Computed values

r²SCAN run on Rh1 V2 (space group #12) finished: plasma frequency = 2.91 eV, rms Fermi velocity = 2.30 ×10⁵ m/s, resistivity times mean free path = 15.5 ×10⁻¹⁶ Ω m², lowest plasma frequency = 2.14 eV, highest plasma frequency = 3.41 eV, resistivity times mean free path along best axis = 11.3 ×10⁻¹⁶ Ω m²
r2SCAN+rVV10 run on BiSbO3 (space group Pnnm) finished: electrons per atom (filled shells, Bi 6s) = 1.6, band centre from the valence band top (filled shells, Bi 6s) = -8.26 eV, electrons per atom (filled shells, Bi 6p) = 1.5, band centre from the valence band top (filled shells, Bi 6p) = -3.36 eV, electrons per atom (filled shells, Sb 5s) = 1.5, band centre from the valence band top (filled shells, Sb 5s) = -5.77 eV
r2SCAN+rVV10 run on Cl6 In1 Na1 Rb2 (space group #14) finished: electrons per atom (filled shells, Rb 4p) = 6.0, band centre from the valence band top (filled shells, Rb 4p) = -8.26 eV, electrons per atom (filled shells, In 5s) = 0.8, band centre from the valence band top (filled shells, In 5s) = -5.88 eV, electrons per atom (filled shells, In 5p) = 1.4, electrons per atom (filled shells, Cl 3p) = 5.6
r2SCAN+U run on Ca2 O11 P3 V1 (space group #14) finished: volume = 12 Å³ per atom; vs expt.: volume 11.74 Å³/atom (296 K, diffraction)
r²SCAN run on H7 Rh2 Sr1 (space group #65) finished: interband ε2 (0.5 eV) = 8.3, interband ε2 (0.75 eV) = 7.1, interband ε2 (1 eV) = 6.5, interband ε2 (1.25 eV) = 4.4, interband ε2 (1.5 eV) = 4.9, interband ε2 (2 eV) = 7.0
r²SCAN run on La2Ir4SnGe3 (space group P-4m2) finished: absorption of a small sphere in water (400 to 700 nm) = 16 μm²/μm³, absorption of a small sphere in water (700 to 1350 nm) = 5.5 μm²/μm³
HSE run on Ba2 Fe3 La1 O9 (space group #164) finished: sizes of the largest moments within atomic spheres (Fe) = 3.84 μB
r2SCAN+rVV10 run on Mg3InBi (space group P-1) finished: nearest neighbours (Mg–Bi) = 3.00 Å, nearest neighbours (Mg–In) = 3.04 Å
r2SCAN+rVV10 run on Bi4 Mn1 Te7 (space group #12) finished: log moment slope with log volume = 0.09, hydrostatic bulk modulus = 31.8 GPa
r²SCAN run on Pd1 Ru1 Sc1 Zn1 (space group #47) finished: bulk modulus = 158 GPa
r²SCAN run on NiV2Te4 (space group C2/m) finished: sizes of spin moments (with spin-orbit coupling, Ni) = 0.99 μB, sizes of spin moments (with spin-orbit coupling, V) = 2.07 μB
r2SCAN+rVV10 run on Mg1 Na2 Se2 (space group #72) finished: elastic constant (C11) = 51.8 GPa, elastic constant (C12) = 27.3 GPa, elastic constant (C13) = 12.5 GPa, elastic constant (C22) = 51.7 GPa, elastic constant (C23) = 18.8 GPa, elastic constant (C33) = 41.7 GPa
r²SCAN run on Eu2 F8 K1 (space group #12) finished: nearest neighbours (Eu–F) = 2.24 Å, nearest neighbours (K–F) = 2.77 Å
r2SCAN+rVV10 run on Nb2 Se2 Te4 V1 (space group #156) finished: magnetisation = 0.14 T, spin polarisation at Fermi level = 27 %
r²SCAN run on Au1 Cu1 F5 (space group #2) finished: mean Bader basin volume (Cu) = 8.5 Å³, mean Bader basin volume (Au) = 18.5 Å³, mean Bader basin volume (F) = 13.7 Å³
HSE run on Co3 Mn5 O16 (space group #8) finished: computed least direct gap = 2.56 eV